First-principles data

Calculations on TaN (P63/mmc) with HSE06 yield an average volume per atom of 10.5 Å³ per atom. Measurements on TaN (P63/mmc) find a volume of 9.89 Å³/atom (diffraction).